First-principles data

PBEsol run on ScVAlAs (Pmn21), (100) slab, 3.7 Å film finished: workfunction = 4.1 eV
PBEsol run on CFTSe (I-42m), V_{Sn} (q = 0), 32-atom cell (remark: doubtful) finished: total spin magnetic moment of the cell = 0.857 μB
r²SCAN run on beta-germanium nitride (P63/m), (0001) slab, 4.7 Å film finished: conduction band minimum below the vacuum level = 5.6 eV
LDA run on Mg3Au, (0001) film, about 8 Å thick, with Sc for the outermost Mg finished: workfunction = 2.7 eV
optB88-vdW run on TaW3Mo2 (Cm), Zr substituting for Ta, 25% Zr (remark: doubtful: the average over energy may be far from the value at the Fermi level itself, and can even change the other way) finished: electronic density of states near the Fermi level (within about 0.4 eV) = 0.469 states/eV per atom
MACE-MPA-0+D3(BJ) (machine-learned potential) run on In3Sb3SeTe5S3 (Cm) finished: isotropic aggregate V_S = 1.469 km s⁻¹, elastic-constant Debye temperature T_D = 161.6 K
PW91 run on bcc Fe (Im-3m), (110) surface, 6.0 Å film finished: magnetic moment = 2.5 μB per atom
PBEsol run on low quartz (silica), (0001) slab, 7.3 Å film finished: surface energy = 2.4 J m⁻²; vs expt.: SiO2 (quartz, P3121): mean surface energy 0.78 J/m² (powder)
PBE run on PtCu4 (Immm), (001) slab, 13.0 Å film finished: workfunction = 4.0 eV
HSE06@PBE run on Na3As-type rubidium antimonide finished: computed lowest direct band-gap energy E_dir = 0.808 eV; vs expt.: Rb3Sb (cubic, Li3Bi type, Fm-3m): band gap 1.0 eV (p-type)
MACE-MPA-0 (machine-learned potential) run on Pd4Se (P-421c), (001) surface, 5.6 Å film finished: surface energy = 1.0 J m⁻²
PBE run on PdCo3Si8 (Cmmm) (remark: doubtful: it includes the strain energy of another functional's geometry) finished: formation energy from the elements = -0.4 eV/atom
RPBE run on zirconium carbide, (001) film, about 9 Å thick finished: workfunction = 3.5 eV
PBEsol run on WMoSi4 (Cmme), neutral W vacancy, 36-atom cell finished: electronic density of states near the Fermi level (within about 0.4 eV) = 0.141 states/eV per atom
PBE run on CrB-type calcium monosilicide (Cmcm), (001) slab, 3.9 Å film finished: surface energy = 0.9 J m⁻²
r²SCAN run on Zr3Ge3N8 (C2), Al_{Ge} (site 2 of 2), 1 in 6 finished: a-axis length = 9.705 Å, b-axis lattice constant = 7.506 Å, cell length c = 6.759 Å, average nearest-neighbor distance at the 4-coordinate dopant site = 1.952 Å, change in average atomic volume = 0.315 %
r²SCAN run on yttrium scandate (P21/m), (010) slab, 7.5 Å film finished: surface energy = 1.3 J m⁻²
LDA run on Ti6InAlC2 (P4/mmm), neutral In interstitial, 30-atom cell, from the pure elements (remark: doubtful: it includes the strain energy of another functional's geometry) finished: E_f = 3.7 eV
r²SCAN+D4 run on Al5P2As3 (I-4m2), (100) slab, 5.9 Å film finished: conduction band minimum below the vacuum level = 5.0 eV
MACE-MPA-0 (machine-learned potential) run on VTiCN (R3m) finished: formation energy from the elements = -1.1 eV/atom
PET-MAD-S 1.6 (machine-learned potential) run on ScZr2CN2 (P3m1) finished: formation energy from the elements = -1.7 eV/atom
LDA run on Ni2CuAl3 (P4mm) finished: electronic density of states near the Fermi level (within about 0.4 eV) = 0.321 states/eV per atom
PET-OMat-S (machine-learned potential) run on CuSn4 (Ccce), (110) slab, 8.5 Å film finished: surface energy = 0.4 J m⁻²
optB88-vdW run on VSnSe4 (P2/m), sheet, 2 layers finished: magnetic moment = 0.1 μB per atom
r²SCAN+D3(BJ)-ATM+SOC run on YInSc8Ga2N12 (C2/m) finished: computed band-gap energy = 0.8 eV
MACE-MPA-0 (machine-learned potential) run on MgNiF4 (Cmmm) (remark: without LO-TO splitting) finished: highest phonon wavenumber at q = 0 (without LO–TO splitting) = 501 cm^-1
optB86b-vdW run on WMoSe4 (Pmma) finished: computed band-gap energy = 0.7 eV; vs expt.: Mo0.5W0.5Se2 (monolayer, P63/mmc): optical gap 1.63 eV (monolayer, 12 K, photoluminescence)
HSE06@PBE run on In2SeS (R3m), sheet, 4 layers (remark: doubtful) finished: conduction band minimum below the vacuum level = 5.0 eV
MACE-MPA-0 (machine-learned potential) run on Co6Pd (C2/m), (100) slab, 12.6 Å film finished: surface energy = 2.2 J m⁻²
LDA run on HfWN2 (P-6m2), (11-20) slab, 7.3 Å film finished: workfunction = 3.4 eV
PBEsol run on SrZnPF (P4/nmm), Ge_{P}, 1 in 8 (remark: doubtful) finished: total spin magnetic moment of the cell = 0.332 μB, largest local spin magnetic moment μ_spin = 0.060 μB
PBE run on Cd5SSe2Te2 (R3m) finished: computed energy separation between the highest filled and lowest empty states = 0.000 eV